{"compound": "HoOI", "space_group": "No. 129", "method": "r2SCAN+D4", "remark": "without LO-TO splitting", "highest Γ-point phonon frequency [cm⁻¹]": 532}
{"compound": "Cs2KYF6", "space_group": "No. 225", "method": "HSE", "remark": "without LO-TO splitting", "highest Γ-point phonon frequency [cm⁻¹]": 478}
{"compound": "Y2CI2", "space_group": "No. 164", "method": "r2SCAN+rVV10", "remark": "without LO-TO splitting", "highest Γ-point phonon frequency [cm⁻¹]": 477}
{"compound": "wurtzite GaAs", "space_group": "P63mc", "method": "HSE", "remark": "without LO-TO splitting", "highest Γ-point phonon frequency [cm⁻¹]": 268, "experiment": "GaAs (P63mc): highest zone-centre phonon = 267 cm⁻¹ (nanostructure, Raman scattering at room temperature)"}
{"compound": "ScI3Cl2", "space_group": "No. 12", "method": "r2SCAN+rVV10", "remark": "without LO-TO splitting", "highest Γ-point phonon frequency [cm⁻¹]": 323}
{"compound": "aluminum tantalate (AlTaO4)", "space_group": "No. 113", "method": "r²SCAN", "remark": "without LO-TO splitting", "highest Γ-point phonon frequency [cm⁻¹]": 889}
{"compound": "K3BC2N2", "space_group": "Imm2", "method": "r2SCAN+rVV10", "remark": "without LO-TO splitting", "highest Γ-point phonon frequency [cm⁻¹]": 1906}
{"compound": "K2Lu3O(PO4)3", "space_group": "No. 176", "method": "r²SCAN", "remark": "without LO-TO splitting", "highest Γ-point phonon frequency [cm⁻¹]": 1150}
{"compound": "CsKV2S6", "space_group": "P1", "method": "r²SCAN", "remark": "without LO-TO splitting", "highest Γ-point phonon frequency [cm⁻¹]": 522}
{"compound": "MgSnF6", "space_group": "R-3", "method": "r2SCAN+rVV10", "remark": "without LO-TO splitting", "highest Γ-point phonon frequency [cm⁻¹]": 623}
{"compound": "Na3AlF6", "space_group": "P21/c", "method": "r²SCAN", "remark": "without LO-TO splitting", "highest Γ-point phonon frequency [cm⁻¹]": 627, "experiment": "highest zone-centre phonon = 608 cm⁻¹ (powder, 295 K, ATR infrared)"}
{"compound": "Ca2PdTiO6", "space_group": "No. 14", "method": "r²SCAN", "remark": "without LO-TO splitting", "highest Γ-point phonon frequency [cm⁻¹]": 777}
{"compound": "LiGeBr3", "space_group": "No. 148", "method": "r2SCAN+rVV10", "remark": "without LO-TO splitting", "highest Γ-point phonon frequency [cm⁻¹]": 244}
{"compound": "Ag2Te3", "space_group": "P21212", "method": "r2SCAN+rVV10", "remark": "without LO-TO splitting", "highest Γ-point phonon frequency [cm⁻¹]": 161}
{"compound": "GaGe2P", "space_group": "No. 160", "method": "HSE", "remark": "without LO-TO splitting", "highest Γ-point phonon frequency [cm⁻¹]": 377}
{"compound": "TlSc(SO4)2", "space_group": "P-3m1", "method": "r2SCAN+rVV10", "remark": "without LO-TO splitting", "highest Γ-point phonon frequency [cm⁻¹]": 1285}
{"compound": "calcium imide (CaNH)", "space_group": "No. 160", "method": "r²SCAN", "remark": "without LO-TO splitting", "highest Γ-point phonon frequency [cm⁻¹]": 3335}
{"compound": "KSn3SbTe5", "space_group": "No. 160", "method": "r2SCAN+rVV10", "remark": "without LO-TO splitting", "highest Γ-point phonon frequency [cm⁻¹]": 156}
{"compound": "Ba2HgO3", "space_group": "Immm", "method": "r2SCAN+rVV10", "remark": "without LO-TO splitting", "highest Γ-point phonon frequency [cm⁻¹]": 438}
{"compound": "FeOCl-type titanium nitride bromide", "method": "r²SCAN", "remark": "without LO-TO splitting", "highest Γ-point phonon frequency [cm⁻¹]": 652}
{"compound": "LiCu2NbS4", "space_group": "No. 111", "method": "r2SCAN+rVV10", "remark": "without LO-TO splitting", "highest Γ-point phonon frequency [cm⁻¹]": 446}
{"compound": "Ba3Sc2O6", "space_group": "I4/mmm", "method": "r²SCAN", "remark": "without LO-TO splitting", "highest Γ-point phonon frequency [cm⁻¹]": 636}
{"compound": "Zr(SCN)2S", "space_group": "P1", "method": "r2SCAN+rVV10", "remark": "without LO-TO splitting", "highest Γ-point phonon frequency [cm⁻¹]": 2098}
{"compound": "NaZnZr2F11", "space_group": "C2/m", "method": "r²SCAN", "remark": "without LO-TO splitting", "highest Γ-point phonon frequency [cm⁻¹]": 631}
{"compound": "LiBaLuF6", "space_group": "No. 149", "method": "r²SCAN", "remark": "without LO-TO splitting", "highest Γ-point phonon frequency [cm⁻¹]": 491}
{"compound": "AgBTe2", "space_group": "No. 122", "method": "r2SCAN+rVV10", "remark": "without LO-TO splitting", "highest Γ-point phonon frequency [cm⁻¹]": 524}
{"compound": "Na2Be3O4", "space_group": "No. 155", "method": "r²SCAN", "remark": "without LO-TO splitting", "highest Γ-point phonon frequency [cm⁻¹]": 1028}
{"compound": "PtGeSe", "space_group": "No. 198", "method": "r²SCAN", "remark": "without LO-TO splitting", "highest Γ-point phonon frequency [cm⁻¹]": 248}
{"compound": "β-barium hexafluorozirconate", "method": "r²SCAN", "remark": "without LO-TO splitting", "highest Γ-point phonon frequency [cm⁻¹]": 555}
{"compound": "PbZnF6", "space_group": "R-3", "method": "r²SCAN", "remark": "without LO-TO splitting", "highest Γ-point phonon frequency [cm⁻¹]": 544}
{"compound": "chalcopyrite copper gallium sulfide", "method": "r²SCAN", "remark": "without LO-TO splitting", "highest Γ-point phonon frequency [cm⁻¹]": 361, "experiment": "highest zone-centre phonon = 372 cm⁻¹ (chalcopyrite, Raman spectroscopy)"}
{"compound": "K4Si3B3O12Cl", "space_group": "No. 218", "method": "r2SCAN+rVV10", "remark": "without LO-TO splitting", "highest Γ-point phonon frequency [cm⁻¹]": 1169}